[LDA] Ca2Co3Cd (space group R-3m, rhombohedral) (remark: without LO-TO splitting): highest zone-center phonon = 247 cm⁻¹
[rVV10] carbon dioxide (CO2) (space group P4_2/mnm, tetragonal), at 1.5 GPa (remark: without LO-TO splitting): highest zone-center phonon = 2278 cm⁻¹; vs measured: CO2 (alpha-CO2 (cubic), Pa-3): highest zone-centre phonon = 2344 cm⁻¹ (film, 65 K, infrared transmission spectroscopy)
[SevenNet-0 (machine-learned potential)] Cs2N3I (space group P4/mbm, tetragonal) (remark: without LO-TO splitting): highest zone-center phonon = 2077 cm⁻¹
[N12] KGa6 (space group Pm-3m, cubic) (remark: without LO-TO splitting): highest zone-center phonon = 343 cm⁻¹